DFT results

At the DFT (r2SCAN) level, Hf3BN in R-3m, No. 166 shows a volume per atom of 14.3 Å^3/atom.

According to DFT-PBE, Mn3N2 in P63/mmc has a volume per atom of 10.1 Å^3/atom.

According to r2SCAN+U, V3O7 in P2_1/m, No. 11 has a volume per atom of 14.0 Å^3/atom.

According to DFT (r2SCAN), Y2NiIr in Amm2 has a volume per atom of 20.8 Å^3/atom.

According to DFT (r2SCAN), Cu(OH)F in P21/c has a volume per atom of 9.8 Å^3/atom. Measurements on it find a volume of 9.87 Å³/atom (diffraction).

According to r2SCAN+rVV10, Bi2O3 in R-3c, No. 167 has a volume per atom of 15.8 Å^3/atom. Measurements on Bi2O3 (P-421c) find a volume of 16.91 Å³/atom (diffraction).

According to DFT (r2SCAN), Ca4Pd5Au3 in P2/m has a volume per atom of 19.6 Å^3/atom.

According to HSEsol, BiSbBr2 in C2/m, No. 12 has a volume per atom of 34.6 Å^3/atom.